hexagonal MnFeP in P6̄2m / DFT-PBEsol / cell volume per atom: 11.1 Å³ per atom
monoclinic CoSb₂ in P2₁/c / MACE-MPA-0 (machine-learned potential) / cell volume per atom: 20.5 Å³ per atom
zinc-blende HgSe in F4̄3m / PET-OMAD-S+D3(BJ) (machine-learned potential) / cell volume per atom: 27.9 Å³ per atom; vs measured: volume 28.15 Å³/atom (diffraction)
MoFeP in Pnma / MACE-MPA-0 (machine-learned potential) / cell volume per atom: 12.0 Å³ per atom
Hf₄TiSnS₁₂ in P1̄ / rev-vdW-DF2 / cell volume per atom: 21.7 Å³ per atom
AgCuCl₂ in P3m1 / PET-MAD-S 1.6 (machine-learned potential) / cell volume per atom: 22.2 Å³ per atom
brookite TiO₂ in Pbca / DFT-PBEsol / cell volume per atom: 10.6 Å³ per atom; vs measured: volume 10.72 Å³/atom (diffraction)
ZnSb₂ in Pa3̄ / DFT (LDA) / cell volume per atom: 23.4 Å³ per atom
ordered Sc₀.₅Al₀.₅N in Cm / DFT-PBE / cell volume per atom: 12.3 Å³ per atom
ordered Li₂Se₀.₂₅S₀.₇₅ in Pm3̄m / WC / cell volume per atom: 16.2 Å³ per atom
CdI2-type MgI2 in P-3m1 / DFT (LDA) / cell volume per atom: 32.6 Å³ per atom; vs measured: volume 34.18 Å³/atom (150 K, diffraction)
MgZnTe2 in P-4m2 / DFT-PBE / cell volume per atom: 32.0 Å³ per atom
ordered MoTe₀.₅S₁.₅ in Cm / PET-OMAD-S+D3(BJ) (machine-learned potential) / cell volume per atom: 18.0 Å³ per atom
SnHfGe2 in R3m / PET-OMat-S (machine-learned potential) / cell volume per atom: 29.6 Å³ per atom
ScAlP₂ in P3m1 / PET-OMat-S (machine-learned potential) / cell volume per atom: 23.5 Å³ per atom
RhCo in P6̄m2 / DFT-PBE / cell volume per atom: 12.9 Å³ per atom